compound	symmetry	system	method	remark	result	observed
In2Sn5	C2/m	+2% uniaxial strain along [100]	PBE	-	longest distance from In to its first shell of neighbours 3.960 Å	-
WNbCsO6	#74	-	AM05	-	computed band gap 2.71 eV	WNbCsO6 (alloy, Fd-3m): band gap 3.5 eV (diffuse reflectance)
wurtzite MgTe	#186	-	GLLB-SC	-	computed smallest direct gap 4.541 eV	band gap 3.49 eV (β, wurtzite, direct)
InGaAlP3	Cm	-0.5% uniaxial strain along [010]	PET-MAD-S 1.6 (machine-learned potential)	-	volume 22.0 Å³ per atom	-
ZnCl2	#166	1 GPa	HSE06@PBE	-	computed band gap 5.68 eV	-
Mo3WTaP5	#156	-	PET-OMAD-S (machine-learned potential)	-	volume 14.4 Å³ per atom	-
WNa3N3	#9	+0.5% isotropic strain within the (010) plane	MACE-MPA-0 (machine-learned potential)	-	volume 16.0 Å³ per atom	unstrained WNa3N3 (Cc): volume 15.37 Å³/atom (293 K, diffraction)
Ni3TaGeSi3	#6	+1.5% isotropic strain within the (001) plane	LDA	-	density of states within about 0.2 eV of the Fermi level 0.436 states/eV per atom	-
GaCo4Ge3	#26	6 GPa	PBE	-	longest distance from Ga to its first shell of neighbours 2.919 Å; change in volume -3.717 %	-
BiSbSe2Te	R3m	+2.4% biaxial strain in the (0001) plane, other dimensions held	PET-OMAD-S+D3(BJ) (machine-learned potential)	without LO-TO splitting	highest zone-center phonon 174 cm⁻¹	unstrained BiSbSe2Te (R3m): highest zone-centre phonon 186.6 cm⁻¹ (5 K, polarised Raman scattering)
Zr5C2N3	#166	-1.5% isotropic strain within the (0001) plane	r2SCAN	-	volume 12.2 Å³ per atom	-
Ni3In2Sb2	Cm	+1.5% biaxial strain in the (010) plane	PBE	-	lattice constant a 12.58 Å; lattice constant b 4.008 Å; lattice constant c 5.371 Å; density 8.239 g/cm³; mean distance to the nearest neighbour 2.603 Å; shortest distance from Ni to its first shell of neighbours 2.531 Å	-
AgW	#221	-	SCAN	doubtful: it includes the strain energy of another functional's geometry	energy relative to the Cmmm structure 611.8 meV/atom	-
HfSiO4	#119	-	PBEsol	-	computed smallest direct gap 4.133 eV	-
WCu2S4	-	freestanding sheet, biaxially strained in plane by +2%	r2SCAN	without LO-TO splitting	highest zone-center phonon 460 cm⁻¹	-
AlRbO2	#227	-	HSE06@PBE	-	computed smallest direct gap 5.061 eV	-